DFT results

Compound  Space group  Case  experimental value  Functional  Result
Mo3S4Se2  -  sheet  -  DFT (PBEsol)  lattice parameter along the a axis 3.182 Å; cell length b 16.52 Å; average nearest-neighbour interatomic distance 2.417 Å; distance between the outermost atomic planes 3.285 Å
Cs2SiF6  Fm-3m  +2% uniaxial strain along [111]  unstrained Cs2SiF6 (K2PtCl6 type, Fm-3m): a = 8.88 Å  DFT (PBEsol)  lattice parameter along the a axis 8.874 Å; calculated density 3.879 g cm⁻³; average nearest-neighbour interatomic distance 2.030 Å; shortest F nearest-neighbour distance 1.708 Å; d_max from F to its first coordination shell 1.708 Å; mean strain normal to the load axis -0.622 %
BaTiO3  C2221  +1.6% biaxial strain in the (001) plane  unstrained BaTiO3 (perovskite, P4mm): density 6.02 g/cm³  DFT (PBEsol)  lattice parameter along the a axis 5.801 Å; cell length b 10.01 Å; lattice parameter c 13.80 Å; calculated density 5.798 g cm⁻³; average nearest-neighbour interatomic distance 2.077 Å; shortest Ba nearest-neighbour distance 2.764 Å
CdCrF4  I4/mcm  -  -  DFT (PBE)  lattice parameter along the a axis 5.485 Å; lattice parameter c 10.67 Å; calculated density 4.976 g cm⁻³; average nearest-neighbour interatomic distance 2.050 Å; shortest Cr nearest-neighbour distance 1.984 Å; d_max from Cr to its first coordination shell 1.984 Å
In3Ga3Al2N8  Cm  +1.5% biaxial strain in the (100) plane  -  DFT (PBE)  lattice parameter along the a axis 22.36 Å; cell length b 3.369 Å; lattice parameter c 5.852 Å; calculated density 5.616 g cm⁻³; average nearest-neighbour interatomic distance 1.987 Å; shortest N nearest-neighbour distance 1.876 Å
ordered Ga0.5Al0.5N  P3m1  -  -  DFT (PBE)  lattice parameter along the a axis 3.173 Å; lattice parameter c 15.41 Å; calculated density 4.625 g cm⁻³; average nearest-neighbour interatomic distance 1.926 Å
MoAg  Cmmm  +0.8% biaxial strain in the (001) plane  -  DFT (PBEsol)  lattice parameter along the a axis 3.429 Å; cell length b 4.048 Å; lattice parameter c 4.579 Å; calculated density 10.65 g cm⁻³; average nearest-neighbour interatomic distance 2.653 Å; shortest Mo nearest-neighbour distance 2.653 Å
LiAg2SbI6  P4/m  -  -  DFT (PBE)  lattice parameter along the a axis 8.308 Å; lattice parameter c 5.574 Å; calculated density 4.773 g cm⁻³; average nearest-neighbour interatomic distance 3.004 Å
HfNiGe2Si2  F222  -  -  DFT (PBE)  lattice parameter along the a axis 5.024 Å; cell length b 8.165 Å; lattice parameter c 9.193 Å; calculated density 7.726 g cm⁻³; average nearest-neighbour interatomic distance 2.685 Å
Ag5CuSn2  Pmm2  +3% biaxial strain in the (001) plane  -  DFT (PBEsol)  lattice parameter along the a axis 4.853 Å; cell length b 5.997 Å; lattice parameter c 4.941 Å; calculated density 9.704 g cm⁻³; average nearest-neighbour interatomic distance 2.849 Å; shortest Ag nearest-neighbour distance 2.836 Å
MgCd2Te3  P3m1  +1% biaxial strain in the (0001) plane  -  DFT (PBEsol)  lattice parameter along the a axis 4.630 Å; lattice parameter c 11.10 Å; calculated density 5.095 g cm⁻³; average nearest-neighbour interatomic distance 2.805 Å; shortest Te nearest-neighbour distance 2.791 Å; d_max from Te to its first coordination shell 2.825 Å
dolomite-type MgCdC2O6  R-3  -1% biaxial strain in the (0001) plane  unstrained MgCdC2O6 (R-3): a = 4.779, c = 15.688 Å (295 K, powder XRD)  DFT (PBE)  lattice parameter along the a axis 4.797 Å; lattice parameter c 16.03 Å; calculated density 4.003 g cm⁻³; average nearest-neighbour interatomic distance 1.482 Å; shortest C nearest-neighbour distance 1.297 Å; d_max from C to its first coordination shell 1.297 Å
RuV2NbO8  Cm  +1.5% uniaxial strain along [001]  -  DFT (PBEsol)  lattice parameter along the a axis 12.09 Å; cell length b 3.855 Å; lattice parameter c 6.500 Å; calculated density 4.872 g cm⁻³; average nearest-neighbour interatomic distance 1.834 Å; shortest Nb nearest-neighbour distance 1.794 Å
CdSb  Pbca  -  a = 6.47 Å (300 K, on the paper's own axes), density 6.92 g/cm³ (orthorhombic)  DFT (LDA)  lattice parameter along the a axis 6.388 Å; cell length b 8.158 Å; lattice parameter c 8.469 Å; calculated density 7.049 g cm⁻³; average nearest-neighbour interatomic distance 2.773 Å; shortest Cd nearest-neighbour distance 2.773 Å
WSn3S8  R-3m  -1.6% biaxial strain in the (0001) plane  -  DFT (PBE)  lattice parameter along the a axis 7.386 Å; lattice parameter c 17.98 Å; calculated density 4.671 g cm⁻³; average nearest-neighbour interatomic distance 2.503 Å; shortest W nearest-neighbour distance 2.423 Å; d_max from W to its first coordination shell 2.423 Å
In2Ga4PAs5  Pm  +0.8% biaxial strain in the (001) plane  -  DFT (PBE)  lattice parameter along the a axis 7.241 Å; cell length b 4.175 Å; lattice parameter c 10.09 Å; calculated density 4.976 g cm⁻³; average nearest-neighbour interatomic distance 2.489 Å; shortest As nearest-neighbour distance 2.464 Å
La2ScGaO6  Fm-3m  at 20 GPa  -  DFT (PBEsol)  lattice parameter along the a axis 7.655 Å; calculated density 7.234 g cm⁻³; average nearest-neighbour interatomic distance 2.047 Å; shortest La nearest-neighbour distance 2.707 Å; d_max from La to its first coordination shell 2.707 Å; relative volume change -8.548 %
W3MoSe8  Pmm2  -1% biaxial strain in the (010) plane  -  PBE+D3(BJ)  lattice parameter along the a axis 3.244 Å; cell length b 12.81 Å; lattice parameter c 5.620 Å; calculated density 9.096 g cm⁻³; average nearest-neighbour interatomic distance 2.525 Å; shortest Mo nearest-neighbour distance 2.521 Å
baddeleyite-type TiO2  P21/c  -  density 4.72 g/cm³ (akaogiite)  DFT (r2SCAN)  lattice parameter along the a axis 4.810 Å; cell length b 4.876 Å; lattice parameter c 5.038 Å; calculated density 4.557 g cm⁻³; average nearest-neighbour interatomic distance 1.918 Å; interaxial angle β in the conventional cell 99.84 degrees
NaScMn2O4  P4/nmm  -  -  PBE+U  lattice parameter along the a axis 7.998 Å; lattice parameter c 3.330 Å
Ta2NbMoC4  C2/m  -1.5% biaxial strain in the (100) plane  -  DFT (PBEsol)  lattice parameter along the a axis 10.46 Å; cell length b 3.071 Å; lattice parameter c 5.342 Å; calculated density 11.76 g cm⁻³; average nearest-neighbour interatomic distance 2.181 Å; shortest Mo nearest-neighbour distance 2.194 Å
Zn2AsI  P-6m2  at 0.5 GPa  -  DFT (PBEsol)  lattice parameter along the a axis 3.871 Å; lattice parameter c 6.639 Å; calculated density 6.411 g cm⁻³; average nearest-neighbour interatomic distance 2.686 Å
Co2AgAl  P-6m2  -  -  DFT (PBE)  lattice parameter along the a axis 2.713 Å; lattice parameter c 8.377 Å; calculated density 7.856 g cm⁻³; average nearest-neighbour interatomic distance 2.527 Å
HfO2  Pca21  -0.75% biaxial strain in the (001) plane  unstrained HfO2 (tetragonal, P42/nmc): density 10.01 g/cm³ (theoretical density)  DFT (PBEsol)  lattice parameter along the a axis 5.191 Å; cell length b 4.988 Å; lattice parameter c 5.072 Å; calculated density 10.64 g cm⁻³; average nearest-neighbour interatomic distance 2.062 Å; shortest O nearest-neighbour distance 2.033 Å